Simulation summary

Rb2Li4UO6 (P-3m1) by HSE -> theoretical least direct gap 4.18 eV
As (P6/mmm) by GGA-PBE -> formation energy 0.28 eV per atom; vs experiment: As (γ, yellow, cubic): formation enthalpy 3.5 kcal/mol (298 K)
ScTaO4 (Cmmm) by r²SCAN -> volume 11.9 Å³ per atom
ZrVSb (P4/nmm) by r²SCAN -> theoretical band gap 0.00 eV
PtPb (P63/mmc) by r²SCAN -> volume 22.3 Å³ per atom; vs experiment: volume 21.49 Å³/atom (diffraction)
Lu2B3C5 (Amm2) by r²SCAN -> density 7.71 g/cm³, energy above competing phases 199 meV/atom, cohesive energy 6.78 eV/atom, states at Fermi level 0.17 per eV per atom
CsAg3Te2 (P-3m1) by HSEsol -> formation energy -0.42 eV per atom
Pr2NiGaO6 (P-1) by r²SCAN (remark: 4f levels left out) -> theoretical least direct gap 0.96 eV
IrSeI (F-43m) by HSE -> theoretical band gap 2.04 eV
SiCH6Br2 (Cm) by r2SCAN+D4 -> magnetic moment 0.00 μB per atom
LiCa3Mg (R3m) by r2SCAN+rVV10 -> density 1.49 g/cm³, cohesive energy 2.03 eV/atom, states at Fermi level 0.915 per eV per atom
NiCo2MnO6 (R3) by r2SCAN+U -> bulk modulus 219 GPa